DFT results

Formula & Symmetry & Case & Functional & Remark & Result & measured \\
\hline
Ga2AlNSb2 & I-4m2 & - & HSE06 & - & lowest optical phonon at the zone centre (negative if imaginary) -229.6 cm⁻¹ & - \\
ClIn & Cmcm & +1.5% biaxial strain in the (001) plane, other dimensions held & r2SCAN & - & lowest optical phonon at the zone centre (negative if imaginary) 19.28 cm⁻¹; mean electronic relative permittivity 5.578; long-wavelength refractive index (mean over directions) 2.362 & - \\
Mg5S4Te & I-4m2 & +2.25% biaxial strain in the (001) plane & HISS & - & lowest optical phonon at the zone centre (negative if imaginary) 58.58 cm⁻¹ & - \\
ordered Mg0.5Zn0.5S & Pmc2_1 & - & PBEsol & - & lowest optical phonon at the zone centre (negative if imaginary) 63.40 cm⁻¹; mean lattice thermal conductivity at 300 K 12.85 W/(m K); mean lattice thermal conductivity at 300 K with a single isotope of each element 13.32 W/(m K) & - \\
Pd4Si & Cmmm & - & vdW-DF & - & lowest optical phonon at the zone centre (negative if imaginary) 78.62 cm⁻¹ & - \\
CdZn2In2O6 & R3m & at 5 GPa & HSE06 & - & lowest optical phonon at the zone centre (negative if imaginary) 42.53 cm⁻¹ & - \\
VTa2W3 & P4/mmm & - & PBEsol & - & lowest optical phonon at the zone centre (negative if imaginary) 66.23 cm⁻¹; resistivity from phonons at 300 K (in the basal plane) 6.739 μΩ cm; resistivity from phonons at 300 K (along c) 8.639 μΩ cm; electron-phonon coupling constant λ 0.458; electrons' mean free path at 300 K 10.38 nm & - \\
CuS & P6_3mc & - & r2SCAN & - & lowest optical phonon at the zone centre (negative if imaginary) 25.21 cm⁻¹ & - \\
zircon-type LuO4P & I4_1/amd & - & r2SCAN & - & lowest optical phonon at the zone centre (negative if imaginary) 119.8 cm⁻¹; mean lattice thermal conductivity at 300 K 14.99 W/(m K); lattice thermal conductivity across the c axis at 300 K 13.66 W/(m K); lattice thermal conductivity along the c axis at 300 K 17.65 W/(m K); mean lattice thermal conductivity at 300 K with a single isotope of each element 15.01 W/(m K) & thermal conductivity = 11.97 W/(m K) (polycrystal, 98% dense, 293 K, from thermal diffusivity and specific heat) \\
Ru2Si & Fm-3m & at 8 GPa & LDA & - & lowest optical phonon at the zone centre (negative if imaginary) 209.5 cm⁻¹ & - \\
Ag5Ti & P4/mmm & - & HSE06 & doubtful: a missing or small moment may come from starting with too little spin, or none & lowest optical phonon at the zone centre (negative if imaginary) 54.00 cm⁻¹ & - \\
Ca5NbO6 & C2/m & -1.2% uniaxial strain along [100] & PBEsol & - & lowest optical phonon at the zone centre (negative if imaginary) 182.5 cm⁻¹ & - \\
scheelite-type BaWO4 & I41/a & at 6 GPa & r2SCAN & - & lowest optical phonon at the zone centre (negative if imaginary) 57.88 cm⁻¹; mean electronic relative permittivity 3.472; long-wavelength refractive index (mean over directions) 1.863; birefringence (extraordinary less ordinary index) 0.005 & BaWO4 (tetragonal, I41/a) at ambient pressure: refractive index = 1.84 (at 1064 nm) \\
GeN2Zn & R-3m & - & PBEsol & - & lowest optical phonon at the zone centre (negative if imaginary) 92.80 cm⁻¹ & - \\
ordered Hf0.5Ti0.5S3 & Pm & - & rVV10 & - & lowest optical phonon at the zone centre (negative if imaginary) 54.42 cm⁻¹ & - \\
COTa4 & C2/m & on the lattice of Ta4CN & SevenNet-0 (machine-learned potential) & - & lowest optical phonon at the zone centre (negative if imaginary) 84.96 cm⁻¹ & - \\